| crystal | symmetry | system | method | remark | result | observed |
|---|---|---|---|---|---|---|
| Cd5ZnSeS3Te2 | Cm | - | HSE06 | - | ω_max(Γ) of the simulation cell 288.4 1/cm; alloy formation enthalpy from the Cm parent compounds Cd5ZnSe4Te2 and Cd5ZnS4Te2 -0.647 meV/atom | - |
| Y2Pt3PdSi2 | P3m1 | - | AM05 | - | formation energy from the elements -1.06 eV atom⁻¹ | - |
| ZnAl3 | P-6m2 | - | HISS | - | θD from the mean sound velocity 301.5 K | - |
| Mo6IrAl | P4/mmm | - | rMS-RPBEl | - | DOS within ~0.2 eV of EF 0.795 states/eV per atom | - |
| Ba2TlTaO6 | Fm-3m | +1.6% uniaxial strain along [001] | r²SCANh | - | volume 15.0 A^3/atom | - |
| TiPt4Al3 | I4/mmm | - | N12 | - | formation energy from the elements -0.91 eV atom⁻¹ | - |
| Cu2In | Cmcm | - | r2SCAN | - | lattice constant a 8.804 angstrom; b-axis lattice constant 4.741 angstrom; c-axis length 4.305 angstrom; D_calc 8.943 g cm⁻³; average nearest-neighbour interatomic distance 2.581 angstrom; min. In–1NN distance 2.697 angstrom | - |
| beta-magnesium silicide | - | +1% uniaxial strain along [111] | vdW-DF-C09 | - | calculated lowest direct band-gap energy E_dir 1.842 eV | unstrained Mg2Si (Fm-3m): smallest direct gap 2.17 eV |
| BaLaNi2P2 | P-3m1 | on the lattice of BaLaNi2As2 | AM05 | - | DOS within ~0.2 eV of EF 0.619 states/eV per atom | - |
| zinc-blende cupric oxide | - | +2.4% uniaxial strain along [110], other dimensions held | MACE-MPA-0 (machine-learned potential) | without LO-TO splitting | maximum zone-center phonon frequency (no LO-TO splitting) 273 1/cm | unstrained CuO (monoclinic (tenorite), C2/c): highest zone-centre phonon 625 cm⁻¹ (powder, 300 K, Raman spectroscopy) |
| ordered W2Si0.25Ge0.75 | P422 | - | HSE06 | - | bulk modulus K 283 GPa | - |
| Ta3W | Cmcm | on the lattice of V3W | PBEsol | - | ρ(300 K) 5.1 micro-ohm cm | - |
| ordered In0.5Al0.5Cl3 | C2 | -0.5% biaxial strain in the (001) plane | M06-SX | - | calculated lowest direct band-gap energy E_dir 5.853 eV | - |
| 3R-WS2 | R3m | +1.2% shear strain between [11-20] and [1-100] | PET-OMat-S+D3(BJ) (machine-learned potential) | without LO-TO splitting | maximum zone-center phonon frequency (no LO-TO splitting) 425 1/cm | unstrained WS2 (P63/mmc): highest zone-centre phonon 438.3 cm⁻¹ (powder, 300 K, infrared reflectance) |
| Ti4C3N | Pm-3m | - | r2SCAN | - | lattice constant a 4.301 angstrom; D_calc 5.040 g cm⁻³; average nearest-neighbour interatomic distance 2.151 angstrom | - |
| Cs2Cu2TeSe | Pm | - | r2SCAN | - | volume 39.7 A^3/atom | - |
| Sc6N3S2O | C2/m | - | LDA | doubtful: it includes the strain energy of another functional's geometry | alloy formation enthalpy from the R-3m parent compounds Sc2NO and Sc2NS 78.42 meV/atom | - |
| BaNi2Cd | R-3m | on the lattice of BaRh2Cd | PET-OMat-S (machine-learned potential) | - | lowest zone-center optical phonon frequency (negative if imaginary) 40.44 1/cm | - |
| Ba2ZnH6 | P-3m1 | +2.4% biaxial strain in the (0001) plane, other dimensions held | optB88-vdW | - | calculated lowest direct band-gap energy E_dir 1.686 eV | - |
| ZrAl2 | P6/mmm | - | HSE06 | - | DOS within ~0.2 eV of EF 0.315 states/eV per atom | - |
| WNb2Mo3 | Cmmm | - | PBEsol | - | volume 16.0 A^3/atom | - |
| magnesium metastannate (MgSnO3) | Pnma | on the lattice of CdSnO3 | PBEsol | without LO-TO splitting | maximum zone-center phonon frequency (no LO-TO splitting) 595 1/cm | - |
| LaNi3Cu2 | P6/mmm | +1.2% biaxial strain in the (0001) plane | HISS | - | calculated energy band gap 0.00 eV | unstrained LaNi3Cu2 (Haucke compound, P6/mmm): band gap 0 eV (a metal, no gap) |
| Al2Ti4O11 | P-1 | - | SCAN+rVV10 | - | directionally averaged hole effective mass (harmonic mean) 4.211 m0 | - |